{"formula": "tetragonal CoIrAg", "sg": "I4mm, #107", "case": "in the CoNiAg lattice", "xc": "hybrid DFT (HSE06)", "density of states within about 0.2 eV of the Fermi energy [states/eV per atom]": 0.353, "spin polarization P close to the Fermi level [%]": -22.82, "largest local magnetic moment (spin contribution) [Bohr magnetons]": 2.272}
{"formula": "Zr4Si2CN", "sg": "P-3m1", "xc": "hybrid DFT (HSE06)", "ΔE_f [eV per atom]": -1.05}
{"formula": "monoclinic InGa4SbP4", "sg": "Cm, #8", "xc": "PET-MAD-S 1.6+D3(BJ) (machine-learned potential)", "v_L (polycrystal) [km s⁻¹]": 5.164, "polycrystalline shear wave velocity [km s⁻¹]": 2.958, "θ_D^el [K]": 346.8}
{"formula": "hexagonal BN", "sg": "P-6m2, #187", "case": "uniaxial [0001] strain of +1%", "xc": "vdW-DF-cx", "theoretical energy gap [eV]": 4.18, "lab value": "unstrained BN (P-6m2): optical gap 6.04 eV (deep-UV cryogenic micro-photoluminescence of the exciton)"}